Task: estimate the LDA result for GaAl4PAs4(100) (space group Imm2, #44) (8.0 Å thick layer).
Answer: theoretical band gap E_g 1.19 eV

Q: What does LDA give for a two-dimensional crystal of SiP (silicon monophosphide) (space group R-3m, #166) (3-layer slab)?
A: The theoretical band gap E_g is 0.56 eV.
In experiments on bulk SiP (Cmc21), the band gap is 1.71 eV.

Q: What does TASK give for Nb4W3(0001) (space group R-3m, #166) (6.5 Å thick layer)?
A: The theoretical band gap E_g is 0.00 eV.

Task: estimate the WC result for LiZrPtGa (space group F-43m).
Answer: theoretical band gap E_g 1.36 eV

Task: estimate the HSE06 result for the (010) surface of Cs2SiH2F4 (space group C2/m) (8.8 Å film).
Answer: theoretical band gap E_g 4.96 eV

Q: What does PBEsol+DMFT give for Pd3NiS8 (space group R-3m, #166)?
A: The theoretical band gap E_g is 0.00 eV.

Q: What does rVV10 give for a two-dimensional crystal of VP2S6 (space group R3, #146) (1-layer)?
A: The theoretical band gap E_g is 0.00 eV.

Task: estimate the PBEsol result for ZrNbMn2 (space group Fm-3m, #225).
Answer: theoretical band gap E_g 0.00 eV

Q: What does r2SCAN give for PdAu3In2(001) (space group C2/m, #12) (8.9 Å thick layer)?
A: The theoretical band gap E_g is 0.00 eV.

Task: estimate the HSE12 result for Nb4GeSe8(001) (space group F-43m, #216) (5.2 Å thick layer).
Answer: theoretical band gap E_g 0.40 eV

Q: What does HSE06 give for K5LiSbAs (space group R3m, #160)?
A: The theoretical band gap E_g is 1.02 eV.

Q: What does HISS give for the (11-20) surface of PdCu (space group R-3m) (9.4 Å film)?
A: The theoretical band gap E_g is 0.00 eV.
In experiments on bulk PdCu (Pm-3m), the band gap is 0 eV (metallic, no gap).

Task: estimate the HSE06 result for CaHfN2(11-20) (space group R-3m, #166) (11.4 Å thick layer).
Answer: theoretical band gap E_g 1.63 eV

Q: What does HSE06 give for the (101) surface of NbRu5Al4 (space group P4/mmm) (8.9 Å film)?
A: The theoretical band gap E_g is 0.00 eV.

Task: estimate the PBEsol+D3 result for Li2SnF6 (lithium hexafluorostannate) (space group P321, #150).
Answer: theoretical band gap E_g 5.57 eV

Q: What does PBEsol give for PtAu3 (space group I4/mmm, #139)?
A: The theoretical band gap E_g is 0.00 eV.

Q: What does HSE06 give for ordered MgSe0.8Te0.2 (space group I-4m2, #119)?
A: The theoretical band gap E_g is 2.78 eV.

Q: What does r2SCAN give for Sr2Ca6Ir (space group Fm-3m, #225)?
A: The theoretical band gap E_g is 0.00 eV.

Task: estimate the r2SCAN result for InBSb2 (space group P3m1, #156).
Answer: theoretical band gap E_g 0.00 eV

Task: estimate the HSE06 result for LaAgPb(11-20) (space group P63mc, #186) (4.9 Å thick layer).
Answer: theoretical band gap E_g 0.43 eV

Q: What does HSEsol give for NiAg2Cu4 (space group R3m, #160)?
A: The theoretical band gap E_g is 0.00 eV.

Q: What does HSE06 give for AlB2N2P(100) (space group I-4m2, #119) (7.4 Å thick layer)?
A: The theoretical band gap E_g is 0.98 eV.

Task: estimate the PBEsol result for Ti3VC2P2(11-20) (space group P3m1, #156) (4.7 Å thick layer).
Answer: theoretical band gap E_g 0.00 eV

Q: What does r2SCAN+rVV10 give for V4CrIr5 (space group P4/mmm)?
A: The theoretical band gap E_g is 0.00 eV.

Task: estimate the rVV10 result for a two-dimensional crystal of USeO5 (space group P21/m, #11) (2-layer slab).
Answer: theoretical band gap E_g 1.99 eV

Task: estimate the TASK result for CaCu2As2 (space group P-3m1, #164).
Answer: theoretical band gap E_g 0.00 eV

Task: estimate the HSE06 result for CaSn2Se3(010) (space group C2/m, #12) (19.0 Å thick layer).
Answer: theoretical band gap E_g 0.75 eV

Q: What does HSE06 give for FrAuI2Cl(100) (space group I4/mmm, #139) (4.1 Å thick layer)?
A: The theoretical band gap E_g is 1.62 eV.

Task: estimate the HSEsol result for AuSn (space group Pnma, #62).
Answer: theoretical band gap E_g 0.00 eV
In experiments on AuSn (B8_1, P63/mmc), the band gap is 0 eV (a metal, no gap).

Q: What does r2SCAN+D3(BJ) give for the (100) surface of YScSi (space group I4/mmm) (8.3 Å film)?
A: The theoretical band gap E_g is 0.00 eV.

Q: What does PBEsol give for the (001) surface of Rh6Zn5B (space group Immm) (12.2 Å film)?
A: The theoretical band gap E_g is 0.00 eV.

Q: What does HSE06 give for BaCrS3(10-10) (space group P63/mmc, #194) (17.1 Å thick layer)?
A: The theoretical band gap E_g is 0.00 eV.